First-principles data

crystal; symmetry; system; functional; remark; highest Γ-point phonon frequency [cm^-1]; lab value
In2BSb3; I-4m2; -; DFT-PBEsol; without LO-TO splitting; 462; -
Cu₂GaInO₄; P3̄m1; -; DFT-PBEsol; without LO-TO splitting; 724; -
Ga7PAs5Sb; R3m; -; PET-OMAD-S (machine-learned potential); without LO-TO splitting; 350; -
Sr₃HfTi₂O₉; P4/mmm; -; SevenNet-0 (machine-learned potential); without LO-TO splitting; 760; -
β-LiAl; Fd3̄m; -; MACE-MPA-0 (machine-learned potential); without LO-TO splitting; 353; -
MgAl; R3̄m; under uniaxial strain of -3% in the [11̄00] direction, other dimensions fixed; PET-OMat-S (machine-learned potential); without LO-TO splitting; 291; -
hexagonal CdS; -; ε_biax = +2% in the (101̄0) plane, all other strains zero; SevenNet-l3i5+D3(BJ) (machine-learned potential); without LO-TO splitting; 271; CdS (F-43m): highest zone-centre phonon 246 cm⁻¹ (film, 4.1 nm, 100 K, in situ resonant Raman)
LiTaO₃; Pm3̄m; -; DFT-PBEsol; without LO-TO splitting; 612; -
Al2AsSb; R3m; -1.5% biaxial strain in the (0001) plane; DFT-PBE; without LO-TO splitting; 352; -
Sc₄GaN₅; R3̄m; constrained to the Sc₄InN₅ lattice; DFT-PBEsol; without LO-TO splitting; 619; -
HgZn3S4; P3m1; -; DFT-PBEsol; without LO-TO splitting; 338; -
Ti₂CoCu; P4/mmm; -; EAM (force field); without LO-TO splitting; 300; -
Li2CuAs; Fm-3m; on the lattice of Li2NaAs; DFT (LDA); without LO-TO splitting; 298; -
B8 AlP; -; -; DFT-PBEsol; without LO-TO splitting; 431; -
YB6; Pm-3m; -; DFT (LDA); without LO-TO splitting; 1389; -
rock-salt TiN; Fm-3m; at 3 GPa; DFT (LDA); without LO-TO splitting; 564; -
CdCl2-type CoCl₂; R3̄m; under uniaxial strain of +1.6% in the [112̄0] direction, other dimensions fixed; vdW-DF-C09; without LO-TO splitting; 267; -
CsCuSe₂; Cmcm; -; DFT-PBEsol; without LO-TO splitting; 307; -
LiGe₂N₃; Cmc2₁; constrained to the LiSi₂N₃ lattice; DFT-PBEsol; without LO-TO splitting; 927; -
Zn₂SSe; R3̄m; -; DFT-PBEsol; without LO-TO splitting; 236; -
NaLiAu₂Se₂; P4mm; -; PET-OMat-S (machine-learned potential); without LO-TO splitting; 215; -
LaLuTi₂O₆; P4/mmm; -; MACE-MPA-0 (machine-learned potential); without LO-TO splitting; 680; -
Zr2VIr3Si3; Amm2; -; PET-OMat-S (machine-learned potential); without LO-TO splitting; 409; -
NaMgF3; Pnma; +1.5% biaxial strain in the (001) plane; DFT (r2SCAN); without LO-TO splitting; 489; -
RuIrSi₄; R3̄m; -; MACE-MPA-0 (machine-learned potential); "doubtful: it relaxed to a cell whose proportions differ from the given one's by over 8%; without LO-TO splitting"; 329; -
HfTiCoSi₂; I4̄m2; -; PET-OMat-S (machine-learned potential); without LO-TO splitting; 507; -
CsI; Fm3̄m; -1.5% equibiaxial strain in (001); MACE-MPA-0 (machine-learned potential); without LO-TO splitting; 72; unstrained CsI (Pm-3m): highest zone-centre phonon 63.7 cm⁻¹ (give or take 1.7)
TiAl; P-6m2; +2% biaxial strain in the (0001) plane; EAM (force field); without LO-TO splitting; 410; -
TaW₆; Fmmm; -; GFN1-xTB (tight binding); without LO-TO splitting; 255; -
TaNb₃Se₈; Cmmm; -; MACE-MPA-0 (machine-learned potential); without LO-TO splitting; 226; -
CrNbO₄; Imm2; -; SevenNet-0 (machine-learned potential); without LO-TO splitting; 862; -
In2PAs; P-4m2; +2.4% shear strain between [110] and [001]; DFT-PBEsol; without LO-TO splitting; 300; -